First-principles data

crystal & symmetry & case & method & calculated smallest direct gap [eV] & observed \\
\hline
α-Rb$_{2}$Te & - & (010)-oriented surface, film thickness 11.0 Å & HSE06 & 2.207 & - \\
monoclinic Ti$_{2}$Hf$_{3}$S$_{2}$Se$_{8}$ & C2/m, No. 12 & - & HSE06+D3(BJ) & 0.672 & - \\
Ga2SSeTe & Cc & (010) surface, 6.9 Å film & HSE06 & 1.977 & - \\
monoclinic Si & P2$_{1}$/m, No. 11 & (010)-oriented surface, H-capped slab of thickness 11.5 Å & TASK & 2.021 & bulk Si (crystalline silicon, Fd-3m): smallest direct gap 3.35 eV (E0' transition) \\
orthorhombic Sc$_{2}$Te$_{3}$ (scandium telluride) & Immm, No. 71 & (010)-oriented surface, film thickness 14.4 Å & HSE06 & 1.092 & - \\
HfS2 & R-3m & sheet, 3 layers & LDA & 1.846 & - \\
monoclinic Zn$_{3}$MgSeTe$_{3}$ & Cm, No. 8 & (010)-oriented surface, film thickness 10.7 Å & BEEF-vdW & 1.833 & - \\
orthorhombic RbLiBr$_{2}$ (rubidium lithium bromide) & Immm, No. 71 & (100)-oriented surface, film thickness 10.7 Å & HSE12s & 5.098 & - \\
CaPb2Te3 & - & (010) film, about 10 Å thick, with Sr for the outermost Ca & HSE06 & 1.843 & - \\
rhombohedral Ga$_{4}$InPAs$_{4}$ & R3m, No. 160 & (11$\bar{2}$0)-oriented surface, film thickness 6.0 Å & HSE06 & 1.214 & - \\
Sr3SiO & Pnma & (001) surface, 3.5 Å film & HSE06 & 0.444 & Sr3SiO (Pnma): optical gap 0.84 eV (from a Tauc plot for a direct gap, at room temperature, by diffuse reflectance, on a pressed powder) \\
LiScI4 & C2/m & sheet, 4 layers & rVV10 & 1.444 & - \\
K2NiF4-type Ca$_{2}$SiO$_{4}$ & - & (100)-oriented surface, film thickness 3.6 Å & HSEsol & 4.921 & - \\
monoclinic KTlO (potassium thallium oxide) & C2/m, No. 12 & - & HSE06 & 2.577 & - \\
rhombohedral AlB$_{3}$N$_{4}$ & R3m, No. 160 & (11$\bar{2}$0)-oriented surface, film thickness 4.0 Å & HSE12 & 2.569 & - \\
trigonal KBiS$_{2}$ (potassium bismuth sulfide) & P$\bar{3}$m1, No. 164 & - & optB86b-vdW & 1.754 & KBiS2 (alloy, Fm-3m): band gap 1.23 eV (diffuse reflectance) \\